DFT results

HfWSi (Pnma), Zn_{Si}, 1 of 8 replaced by PBEsol → density of states within about 0.4 eV of the Fermi level 0.324 states/eV per atom
Ca2Zn7Al (P-4m2), Vac_{Ca}[0], periodic cell with 30 atoms by HSE06 → density of states within about 0.4 eV of the Fermi level 0.431 states/eV per atom
MgVI4 (R-3m), Ba substituting for Mg, 1 in 4 by r²SCAN+rVV10 → net spin moment of the cell 12 μB, largest spin moment on one atom 2.842 μB
LiC2HO2 (010) (P-1), 4.7 Å slab by HSE06 → distance between the film's outermost nuclei 2.975 Å, shortest distance between two atoms 1.082 Å
Zr2TiAl3 (P6_3/mmc), Vac_{Ti}[0], periodic cell with 36 atoms by r²SCAN (remark: doubtful: a label or description may not fit the structure that was computed) → mean outward shift of the defect site's first shell of neighbours -0.096 Å
Ir2Ga (P2/m), H_{i}[0], 24-atom supercell, Ga-rich conditions by AM05 (remark: doubtful: it includes the strain energy of another functional's geometry) → defect formation energy 0.44 eV
wurtzite InP (P6_3mc) by SOGGA → volume 25.1 Å³ per atom [expt.: InP (F-43m): volume 25.03 Å³/atom (diffraction)]
Ga2Al2P3As (P1), P_{As}[0] (next to 2 Al and 2 Ga), 32-atom cell, μ_i = μ_i(pure element) by LDA (remark: doubtful: it includes the strain energy of another functional's geometry) → defect formation energy -0.18 eV